First-principles data

BEEF-vdW run on UAu2 (Cmmm) finished: density of states within about 0.4 eV of the Fermi level = 1.595 states/eV per atom, largest spin moment on one atom = 2.784 μB [experiment: UAu2 (P6/mmm): ordered moment 1 μB (for U, 2 K, magnetometry and neutron diffraction)]
PET-MAD-S 1.6 (machine-learned potential) run on Rb2GeClBr5 (I4mm, #107), ε_biax = +0.8% in the (001) plane finished: energy relative to the unstrained cell = 0.203 meV/atom, mean in-plane stress, positive in tension = 0.118 GPa
DFT-LDA run on Cu3Co4Ni5 (Pmm2) finished: theoretical band gap = 0.0 eV
MACE-MPA-0 (machine-learned potential) run on MnZnCr3AlSe8 (R3m) finished: formation energy = -0.6 eV per atom